With DFT (r2SCAN), we obtain for Cs3Au3As2 [R-3m, No. 166] a magnetization M of 0.00 μ_B/atom.

Calculations on ordered Ga0.25Al1.75O3 [R-3, No. 148] with DFT (r2SCAN) yield a magnetization M of 0.00 μ_B/atom.

Calculations on CrV3O6 [P1, No. 1] with r2SCAN+U (remark: the magnetic order is undecided) yield a magnetization M of 0.00 μ_B/atom.

Calculations on CuSeO3 [P-1, No. 2] with DFT (r2SCAN) yield a magnetization M of 0.00 μ_B/atom. As measured, CuSeO3 (Pnma) has a saturation moment per atom of 0.14 μB (powder, magnetometry).

Calculations on Fe2MnGa [Immm, No. 71] with DFT (r2SCAN) (remark: the magnetic order is undecided) yield a magnetization M of 2.11 μ_B/atom.

Calculations on TiVH4 [R-3m, No. 166] with DFT (r2SCAN) yield a magnetization M of 0.00 μ_B/atom.

Calculations on Ta3Mo2Os [Cmmm, No. 65] with DFT (r2SCAN) yield a magnetization M of 0.00 μ_B/atom.

Calculations on Sc6Rh7Al16 [Fm-3m, No. 225] with DFT (r2SCAN) yield a magnetization M of 0.00 μ_B/atom.

Calculations on NbRh [P4/mmm] with r2SCAN+rVV10 yield a magnetization M of 0.00 μ_B/atom.

Calculations on Y2V3O9 [P21, No. 4] with r2SCAN+U yield a magnetization M of 0.21 μ_B/atom.

With r2SCAN+rVV10, we obtain for BaHo2Te4 [Pnma] (remark: 4f moments left out) a magnetization M of 0.00 μ_B/atom.

Calculations on Nb3Al2 [P4/mbm, No. 127] with DFT (r2SCAN) yield a magnetization M of 0.00 μ_B/atom.